Compound; Space group; System; Method; Result; experimental value
In2Al4As3P3; P3m1; -1.5% biaxial strain in the (0001) plane; r2SCAN; mean atomic volume 22.8 Å³/atom; -
Fe4CoSn2; R-3m; -; PBEsol; mean atomic volume 13.4 Å³/atom; -
Ba3AsClBr2; No. 123; -; PBEsol; softest optical mode frequency at q = 0 (negative if unstable) 20.23 1/cm; -
C13H6Se12; No. 2; lattice parameters set to C13H6S12 values; TM; DOS near EF (about ±0.4 eV) 0.065 states/eV per atom; -
Cu3AsS4; Pc; -; rMS-RPBEl; DOS near EF (about ±0.4 eV) 0.614 states/eV per atom; -
B1 indium(III) arsenide; -; -; PBEsol; mean atomic volume 22.6 Å³/atom; InAs (F-43m): volume = 27.79 Å³/atom (diffraction)
ScSb3Se4Te2; No. 8; -; r2SCAN+D3(BJ); calculated Eg (direct) 0.659 eV; -
CaLi2Ge; No. 225; -; vdW-DF-C09; compression modulus 42 GPa; -
Sn2Rh; No. 64; under uniaxial strain of -1% in the [100] direction; PBEsol; mean atomic volume 20.1 Å³/atom; unstrained Sn2Rh (I4/mcm): volume = 19.37 Å³/atom (diffraction)
Zn2MgO3; No. 164; biaxially strained by +1.6% in the (0001) plane; DD-r2SCANH; calculated Eg (direct) 4.091 eV; Zn2MgO3 (alloy, P63mc): band gap = 3.99 eV (film, optical transmission)
ordered InGaS0.5Te2.5; No. 8; biaxially strained by +3% in the (100) plane; LDA; DOS near EF (about ±0.2 eV) 0.108 states/eV per atom; -
Ag2Nb5; No. 139; biaxially strained by +1.2% in the (110) plane; r2SCAN; calculated bandgap 0.00 eV; -